AtK2LaO6 [Fm-3m] / HSE06 / unit cell dimension a 8.649 Å / density ρ 5.370 g/cm^3 / ⟨dNN⟩ 2.228 Å / shortest interatomic contact 1.971 Å
PtSe3TeV, two-dimensional crystal / r2SCAN / unit cell dimension a 3.671 Å / b 6.052 Å / vertical distance between the top and bottom atoms 3.298 Å
AlN2W [P3m1] / r2SCAN / unit cell dimension a 3.017 Å / unit-cell edge length c 11.28 Å / density ρ 8.918 g/cm^3 / ⟨dNN⟩ 1.897 Å / shortest interatomic contact 1.840 Å
Nb2FeZn [Cmmm] / r2SCAN / unit cell dimension a 4.061 Å / b 4.067 Å / unit-cell edge length c 7.245 Å / density ρ 8.522 g/cm^3 / ⟨dNN⟩ 2.668 Å / average distance d_avg from Nb to the 12 nearest atoms 2.774 Å
sodium uranate(V) [Pnma] / PBEsol / unit cell dimension a 5.892 Å / b 8.257 Å / unit-cell edge length c 5.755 Å [experimental value: a = 5.907, b = 8.283, c = 5.779 Å (diffraction, on the paper's own axes)]
CuSbSe [Pnma] / r2SCAN / unit cell dimension a 12.35 Å / b 4.122 Å / unit-cell edge length c 5.850 Å / density ρ 5.897 g/cm^3 / ⟨dNN⟩ 2.462 Å / shortest interatomic contact 2.407 Å
In2GaP2As [Cm] / HSE06 / unit cell dimension a 13.65 Å / b 4.105 Å / unit-cell edge length c 5.833 Å / density ρ 4.895 g/cm^3 / ⟨dNN⟩ 2.453 Å / conventional unit-cell parameter β 115.1 degrees
La2O9SiTi2 [C2/m], vanadium substituting for titanium (site 1 of 2), substituted fraction x = 1/4 / r2SCAN / unit cell dimension a 16.93 Å / b 5.712 Å / unit-cell edge length c 7.704 Å / average distance from the dopant site to its 6 nearest neighbors 1.922 Å / ΔV_atom/V_atom -0.391 %